orthorhombic TaRuP (space group No. 62) | DFT-r2SCAN | mean atomic volume 13.9 Å^3/atom
YNi3P2 (space group Pmmn) | DFT-r2SCAN | mean atomic volume 13.3 Å^3/atom
tetragonal magnesium ditantalate (space group No. 136) | DFT-r2SCAN | mean atomic volume 11.4 Å^3/atom [measured: volume = 11.38 Å³/atom (diffraction)]
monoclinic Hf<sub>2</sub>NiGe<sub>2</sub> (space group No. 12) | DFT-r2SCAN | mean atomic volume 16.3 Å^3/atom
MgNb5B2 (space group I4/mcm) | DFT-r2SCAN | mean atomic volume 15.1 Å^3/atom
Heusler ScAu<sub>2</sub>In | DFT-PBEsol | mean atomic volume 18.7 Å^3/atom [measured: volume = 18.73 Å³/atom (diffraction)]
Pb15Zr16WO48 (space group P1) | DFT-r2SCAN | mean atomic volume 14.4 Å^3/atom
Ag7Cd4PdGe4S16 (space group P1) | r²SCANh | mean atomic volume 22.8 Å^3/atom
fcc elemental ruthenium | DFT-r2SCAN | mean atomic volume 13.6 Å^3/atom [measured: Ru (P63/mmc): volume = 13.55 Å³/atom (diffraction)]
triclinic Hg<sub>3</sub>Cd<sub>8</sub>WTe<sub>12</sub> (space group No. 1) | r²SCAN+rVV10 | mean atomic volume 34.3 Å^3/atom
Fe6GeSi (space group P4/mmm) | DFT-r2SCAN | mean atomic volume 11.7 Å^3/atom
CdIn4Sb4Se (space group R3m) | HSE06+D3 | mean atomic volume 32.4 Å^3/atom
triclinic Ti<sub>6</sub>Nb<sub>17</sub>MoO<sub>36</sub> (space group No. 1) | DFT-r2SCAN | mean atomic volume 13.0 Å^3/atom
rhombohedral ordered Hg<sub>0.2</sub>Cd<sub>0.8</sub>S (space group No. 160) | r²SCAN+rVV10 | mean atomic volume 25.1 Å^3/atom
Chevrel phase ErMo<sub>6</sub>S<sub>8</sub> | DFT-r2SCAN | mean atomic volume 18.1 Å^3/atom
orthorhombic YbY<sub>15</sub>Pt<sub>16</sub>P<sub>16</sub> (space group No. 42) | DFT-r2SCAN | mean atomic volume 19.0 Å^3/atom
orthorhombic LuPdGa<sub>2</sub> (space group No. 63) | r²SCAN+rVV10 | mean atomic volume 17.4 Å^3/atom
tetragonal BeZnGe<sub>2</sub>As<sub>4</sub> (space group No. 82) | DFT-r2SCAN | mean atomic volume 21.2 Å^3/atom
orthorhombic Ba<sub>3</sub>MoN<sub>4</sub> (space group No. 61) | DFT-r2SCAN | mean atomic volume 21.5 Å^3/atom
tetragonal Rb<sub>8</sub>Na (space group No. 139) | r²SCAN+rVV10 | mean atomic volume 84.7 Å^3/atom
PrTi6As7O24 (space group P1) | DFT-r2SCAN | mean atomic volume 12.8 Å^3/atom
trigonal Ba<sub>9</sub>Ca<sub>17</sub>SnO<sub>27</sub> (space group No. 156), no spin | r²SCAN0 | mean atomic volume 16.0 Å^3/atom
monoclinic Co<sub>23</sub>Rh<sub>24</sub>AuAs<sub>24</sub> (space group No. 6) | DFT-r2SCAN | mean atomic volume 13.1 Å^3/atom
rhombohedral YBi<sub>7</sub>Cd<sub>16</sub>Sb<sub>8</sub>O<sub>48</sub> (space group No. 146) | r²SCANh | mean atomic volume 13.6 Å^3/atom
orthorhombic Y<sub>2</sub>Cu<sub>2</sub>Ag (space group No. 65) | r²SCAN+rVV10 | mean atomic volume 20.1 Å^3/atom
monoclinic tantalum(IV) telluride (space group No. 12) | r²SCAN+rVV10 | mean atomic volume 26.7 Å^3/atom [measured: volume = 26.32 Å³/atom (diffraction)]
CaLa8Ir4 (space group C2/m) | DFT-r2SCAN | mean atomic volume 35.2 Å^3/atom
tetragonal FePd<sub>2</sub>Au (space group No. 123) | DFT-r2SCAN | mean atomic volume 15.1 Å^3/atom
tetragonal La<sub>3</sub>Si<sub>2</sub> (space group No. 127) | DFT-r2SCAN | mean atomic volume 28.3 Å^3/atom
monoclinic Ba<sub>2</sub>Ho(BO<sub>3</sub>)<sub>2</sub>Cl (space group No. 11) | r²SCAN+rVV10 | mean atomic volume 15.7 Å^3/atom [measured: volume = 15.98 Å³/atom (diffraction)]
In2HfF6 (space group P-3m1) | DFT-r2SCAN | mean atomic volume 21.1 Å^3/atom
orthorhombic NiRhGe (space group No. 62) | DFT-r2SCAN | mean atomic volume 12.8 Å^3/atom